{"formula": "BiOI", "sg": "P3m1, #156", "measured": "BiOI (P4/nmm): smallest direct gap = 1.94 eV (298 K, optical absorption), band gap = 1.76 eV", "xc": "DFT-HSE06", "calculated direct band gap [eV]": 2.74, "calculated SOC-corrected band gap [eV]": 1.05}
{"formula": "Sn2Cr2S5", "sg": "P2/c, #13", "xc": "HSE06+D3", "calculated direct band gap [eV]": 1.31, "ρ [g/cm3]": 4.59}
{"formula": "senarmontite (Sb2O3)", "measured": "Sb2O3 (Pccn): band gap = 3.32 eV (powder, UV-Vis diffuse reflectance)", "xc": "DFT-HSE06", "calculated direct band gap [eV]": 4.35}
{"formula": "TaTiCuO5", "sg": "P2_1, #4", "xc": "DFT-r2SCAN", "calculated direct band gap [eV]": 1.65}